{"formula": "Ba₄PbO₅ (barium lead oxide)", "sg": "I4/mmm", "xc": "SevenNet-0+D3(BJ) (machine-learned potential)", "mean atomic volume [Å³/atom]": 20.8}
{"formula": "NbWMo₅ intermetallic", "sg": "Fmm2", "case": "-1.6% uniaxial strain along [001]", "xc": "PET-OMAD-S (machine-learned potential)", "mean atomic volume [Å³/atom]": 15.6}
{"formula": "manganous oxide", "sg": "R3̄m", "xc": "rigid-ion Morse (force field)", "remark": "doubtful", "mean atomic volume [Å³/atom]": 10.9, "measured": "MnO (Fm-3m): volume 10.97 Å³/atom (diffraction)"}
{"formula": "ScBi", "sg": "Fm-3m", "xc": "PET-OMat-S (machine-learned potential)", "mean atomic volume [Å³/atom]": 27.5}